r2SCAN run on V₄Zn₅ (I4/mmm, tetragonal) finished: highest mode slope = 5.5 cm-1/GPa, highest mode Gruneisen parameter = 2.08, least Gruneisen parameter of modes from 50 cm-1 = 0.69, bulk modulus = 115 GPa
r2SCAN+U run on MgNi₄O₈ (R3̄m, rhombohedral) finished: highest mode slope = 2.0 cm-1/GPa, highest mode Gruneisen parameter = 0.33, least Gruneisen parameter of modes from 50 cm-1 = 0.05, bulk modulus = 106 GPa
r2SCAN run on BaSiO₃ (barium metasilicate) (P2₁2₁2₁, orthorhombic) finished: highest mode slope = 2.4 cm-1/GPa, highest mode Gruneisen parameter = 0.14, least Gruneisen parameter of modes from 50 cm-1 = -0.8, bulk modulus = 60 GPa
r2SCAN run on Ba₃Gd₄O₉ (R3, rhombohedral) finished: highest mode slope = 7.7 cm-1/GPa, highest mode Gruneisen parameter = 1.25, least Gruneisen parameter of modes from 50 cm-1 = 0.3, bulk modulus = 105 GPa
r2SCAN run on Mo3Ni3C (Fd-3m) finished: highest mode slope = 4.3 cm-1/GPa, highest mode Gruneisen parameter = 2.02, least Gruneisen parameter of modes from 50 cm-1 = 0.9, bulk modulus = 282 GPa
r2SCAN+rVV10 run on ordered Mg₀.₅Cd₀.₅Te (P4̄m2, tetragonal) finished: highest mode slope = 8.0 cm-1/GPa, highest mode Gruneisen parameter = 1.25, least Gruneisen parameter of modes from 50 cm-1 = 1.25, bulk modulus = 40 GPa
r2SCAN run on half-Heusler MgNiSb (F-43m) finished: highest mode slope = 5.0 cm-1/GPa, highest mode Gruneisen parameter = 1.82, least Gruneisen parameter of modes from 50 cm-1 = 1.82, bulk modulus = 93 GPa
r2SCAN+U run on AlMoO(PO₄)₂ (P4/ncc, tetragonal) finished: highest mode slope = -4.7 cm-1/GPa, highest mode Gruneisen parameter = -0.12, bulk modulus = 32 GPa
r2SCAN run on Ir₂P (diiridium phosphide) (Fm3̄m, cubic) finished: highest mode slope = 2.9 cm-1/GPa, highest mode Gruneisen parameter = 2.72, least Gruneisen parameter of modes from 50 cm-1 = 2.26, bulk modulus = 301 GPa [expt.: bulk modulus = 306 GPa (cubic anti-fluorite (CaF2-type), 300 K, synchrotron powder XRD in diamond anvil cell)]
r2SCAN run on Na₅NiO₂S (P4/mmm, tetragonal) finished: highest mode slope = 11.0 cm-1/GPa, highest mode Gruneisen parameter = 0.63, least Gruneisen parameter of modes from 50 cm-1 = 0.12, bulk modulus = 40 GPa
r2SCAN run on Zn2Si2SbAs3 (C2) finished: highest mode slope = 6.5 cm-1/GPa, highest mode Gruneisen parameter = 1.20, least Gruneisen parameter of modes from 50 cm-1 = -1.1, bulk modulus = 71 GPa
r2SCAN run on Re₃P₄ (C2/m, monoclinic) finished: highest mode slope = 2.9 cm-1/GPa, highest mode Gruneisen parameter = 1.25, least Gruneisen parameter of modes from 50 cm-1 = 0.45, bulk modulus = 196 GPa
r2SCAN run on Mn₅SiB₂ (I4/mcm, tetragonal) finished: highest mode slope = 3.7 cm-1/GPa, highest mode Gruneisen parameter = 0.98, bulk modulus = 164 GPa
r2SCAN run on Mg₃HfZr₂N₆ (C2/m, monoclinic) finished: highest mode slope = 3.2 cm-1/GPa, highest mode Gruneisen parameter = 0.93, least Gruneisen parameter of modes from 50 cm-1 = 0.82, bulk modulus = 191 GPa
r2SCAN run on Sc₄TiN₅ (I4/mmm, tetragonal) finished: highest mode slope = 3.0 cm-1/GPa, highest mode Gruneisen parameter = 1.07, least Gruneisen parameter of modes from 50 cm-1 = 0.53, bulk modulus = 225 GPa
r2SCAN run on Ca₆CoN₅ (P6₃/mcm, hexagonal) finished: highest mode slope = 7.2 cm-1/GPa, highest mode Gruneisen parameter = 0.85, least Gruneisen parameter of modes from 50 cm-1 = -0.1, bulk modulus = 83 GPa
r2SCAN+rVV10 run on ZnC₄N₆ (zinc dicyanamide) (Pnma, orthorhombic) finished: highest mode slope = 8.8 cm-1/GPa, highest mode Gruneisen parameter = 0.06, least Gruneisen parameter of modes from 50 cm-1 = -3.7, bulk modulus = 15 GPa
r2SCAN run on NdNi₂Al₃ (P6/mmm, hexagonal) finished: highest mode slope = 6.8 cm-1/GPa, highest mode Gruneisen parameter = 1.74, least Gruneisen parameter of modes from 50 cm-1 = 0.21, bulk modulus = 116 GPa
r2SCAN run on GdCu₄Ag (F4̄3m, cubic) finished: highest mode slope = 5.5 cm-1/GPa, highest mode Gruneisen parameter = 2.37, least Gruneisen parameter of modes from 50 cm-1 = 1.0, bulk modulus = 117 GPa
r2SCAN+rVV10 run on AgCd₂InS₄ (I4̄2m, tetragonal) finished: highest mode slope = 5.8 cm-1/GPa, highest mode Gruneisen parameter = 1.14, least Gruneisen parameter of modes from 50 cm-1 = -1.1, bulk modulus = 63 GPa
r2SCAN run on Pt₃In₂ (P6₃/mmc, hexagonal) finished: highest mode slope = 3.0 cm-1/GPa, highest mode Gruneisen parameter = 1.95, least Gruneisen parameter of modes from 50 cm-1 = 0.5, bulk modulus = 141 GPa
r2SCAN+rVV10 run on PdGeS₃ (C2/m, monoclinic) finished: highest mode slope = 4.0 cm-1/GPa, highest mode Gruneisen parameter = 0.22, least Gruneisen parameter of modes from 50 cm-1 = -0.1, bulk modulus = 23 GPa
r2SCAN run on CaAu₂O₄ (I4₁/a, tetragonal) finished: highest mode slope = 3.4 cm-1/GPa, highest mode Gruneisen parameter = 0.61, least Gruneisen parameter of modes from 50 cm-1 = 0.2, bulk modulus = 113 GPa
r2SCAN run on CaIn₂P₂ (P6₃/mmc, hexagonal) finished: highest mode slope = 5.9 cm-1/GPa, highest mode Gruneisen parameter = 1.17, least Gruneisen parameter of modes from 50 cm-1 = 0.6, bulk modulus = 60 GPa